[r2SCAN] MgBeSn2P4 (I-4) (remark: without LO-TO splitting): highest optical phonon frequency at Γ = 520 cm-1
[r2SCAN] strontium yttrium tantalate (#14) (remark: without LO-TO splitting): highest optical phonon frequency at Γ = 800 cm-1
[r2SCANh] LaAgO2 (R-3m) (remark: without LO-TO splitting): highest optical phonon frequency at Γ = 580 cm-1
[r2SCAN+rVV10] HgI4Na2 (#121) (remark: without LO-TO splitting): highest optical phonon frequency at Γ = 166 cm-1
[r2SCAN] thortveitite (Sc2Si2O7) (C2/m) (remark: without LO-TO splitting): highest optical phonon frequency at Γ = 1159 cm-1
[r2SCAN] As3Sr2Zn2 (#12) (remark: without LO-TO splitting): highest optical phonon frequency at Γ = 241 cm-1
[HSEsol] AsInS4 (#82) (remark: without LO-TO splitting): highest optical phonon frequency at Γ = 433 cm-1
[HSE06] PbTm2S4 (Pnma) (remark: without LO-TO splitting): highest optical phonon frequency at Γ = 337 cm-1
[HSEsol] AlCdCuTe3 (#8) (remark: without LO-TO splitting): highest optical phonon frequency at Γ = 336 cm-1
[r2SCANh] ilmenite-type cadmium titanate (remark: without LO-TO splitting): highest optical phonon frequency at Γ = 708 cm-1 [measured: highest zone-centre phonon = 694 cm⁻¹ (powder, Raman spectroscopy)]
[PBEsol] K3O8ScV2 (#164) (remark: without LO-TO splitting): highest optical phonon frequency at Γ = 956 cm-1
[HSEsol] zinc-blende ZnS (#216) (remark: without LO-TO splitting): highest optical phonon frequency at Γ = 284 cm-1 [measured: highest zone-centre phonon = 277 cm⁻¹ (Raman scattering at room temperature)]
[HSE06] Ca2O5W (#14) (remark: without LO-TO splitting): highest optical phonon frequency at Γ = 892 cm-1
[r2SCAN] HfO5Sc2 (#63) (remark: without LO-TO splitting): highest optical phonon frequency at Γ = 748 cm-1